MgCd$_{2}$ZnO$_{4}$ [No. 156] was studied in r²SCAN, where its calculated direct band gap equals 0.782 eV. Within GW (G0W0@LDA), zinc-blende ZnSe is found to have a calculated direct band gap of 2.010 eV. When it is measured, the band gap is 2.58 eV (298 K). HfGeO$_{4}$ [No. 65] (-1% biaxial strain parallel to (001)) was studied in HSE06@PBE, where its calculated direct band gap equals 3.601 eV. Within HSEsol, ordered Sn<sub>0.5</sub>Ge<sub>0.5</sub>Se<sub>0.25</sub>S<sub>0.25</sub>Te<sub>0.5</sub> [Pm] is found to have a calculated direct band gap of 0.985 eV. Within GGA-PBEsol, BaPbZr$_{2}$O$_{6}$ [No. 65] is found to have a calculated direct band gap of 3.323 eV. chalcopyrite CuGaS2 [I-42d] (started as I-42d) was studied in HSEsol, where its calculated direct band gap equals 1.888 eV. As measured, it has a band gap of 2.5 eV (chalcopyrite, 298 K, direct). ScInO$_{3}$ [No. 155] (-3% biaxial strain parallel to (0001)) was studied in r²SCAN, where its calculated direct band gap equals 3.893 eV. SrHfO$_{3}$ [No. 38] was studied in GW (G0W0@PBE), where its calculated direct band gap equals 5.741 eV. Experiment gives SrHfO3 (Pnma) a band gap of 6.1 eV (film, spectroscopic ellipsometry). GeSi$_{4}$C$_{5}$ [No. 119] was studied in r2SCAN0, where its calculated direct band gap equals 3.411 eV. Within B3LYP, CsCl-type CsAu [No. 221] is found to have a calculated direct band gap of 2.651 eV. Within rSCAN, γ-InSe is found to have a calculated direct band gap of 0.661 eV. When it is measured, the smallest direct gap is 1.35 eV (rhombohedral). In$_{2}$AsSb [No. 115] (at 3 GPa) was studied in HSE (remark: doubtful: the gap is so narrow that the bands may be crossed or inverted), where its calculated direct band gap equals 0.129 eV. In experiments on InAs0.50Sb0.50 (alloy, zinc blende, F-43m), the band gap is 0.11 eV (film, 5 K, magneto-infrared transmission). Within HSE, CaMgZn4As4 [P2/m] is found to have a calculated direct band gap of 0.916 eV. InB$_{2}$N$_{3}$ [No. 156] was studied in HSE, where its calculated direct band gap equals 0.617 eV. HgZnS$_{2}$ [No. 8] (uniaxial strain ε = -3% along [010]) was studied in r²SCAN, where its calculated direct band gap equals 0.784 eV. Within HSE06@PBE, CaSrZr2O6 [Amm2] is found to have a calculated direct band gap of 5.849 eV.